How well do first-principles methods describe EuAg (Pnma)?

Volume. Calculations give 29.47 Å³/atom with PET-OMat-S (machine-learned potential), 31.39 Å³/atom with hybrid DFT (HSE06), 28.82 Å³/atom with DFT (r2SCAN), 32.19 Å³/atom with HSE12s, 27.06 Å³/atom with DFT-PBEsol and 29.26 Å³/atom with DFT-PBE. Measurements give 29.95 Å³/atom (diffraction).